U4Ru7As6 (Im-3m): theory against experiment

### Volume
| source | value | notes |
|---|---|---|
| GGA-PBE | 17.06 Å³/atom | calculated |
| r²SCAN | 17.11 Å³/atom | calculated |
| expt. | 16.85 Å³/atom | diffraction |